* tin(II) sulfide (SnS) in No. 36, at 1 GPa: PBE0 calculated smallest direct gap 2.059 eV; vs experiment: SnS (Pnma) at ambient pressure: smallest direct gap = 1.23 eV (20 K, photoreflectance)
* Ag₂MgSiSe₄ in No. 82: EV93 calculated smallest direct gap 1.788 eV